Computed values

According to HSE06, MnAuGa (P6₃/mmc, #194) has a density of states within about 0.2 eV of the Fermi level of 0.236 states/eV per atom, a spin polarisation near the Fermi level of 0.83 % and a largest spin moment on one atom of 4.498 μB.
According to HSE06, Ba₂IrCu (R3m, #160) has a density of states within about 0.2 eV of the Fermi level of 0.361 states/eV per atom.
According to HSE06, V₂Al (Cmcm, #63) (+3% biaxial strain in the (010) plane) has a lowest optical phonon at the zone centre (negative if imaginary) of -131.0 cm⁻¹.
According to r2SCAN, InGa₂Al₂As₅ (I4̄m2, #119) has a hole mass (harmonic mean over directions) of 0.179 m_e.
At the HSE06 level, ScGe₂SbSe₅ (Cm, #8) shows a density of 5.039 g/cm³, a mean distance to the nearest neighbour of 2.588 Å, a lattice constant a of 12.76 Å, a lattice constant b of 5.619 Å, a lattice constant c of 9.132 Å and a β of the conventional cell of 134.7 °.
According to DD-RSH-CAM, MgO (+2.25% uniaxial strain along [111]) has a computed band gap of 8.22 eV. When unstrained MgO (Fm-3m) is measured, the band gap is 7.77 eV (reflectance).
According to optB86b-vdW, Au₃Sn (Pmmn, #59) has a density of states within about 0.2 eV of the Fermi level of 0.247 states/eV per atom.
According to LDA, NaKPdC₂ (P3m1, #156) has a lowest optical phonon at the zone centre (negative if imaginary) of 64.96 cm⁻¹.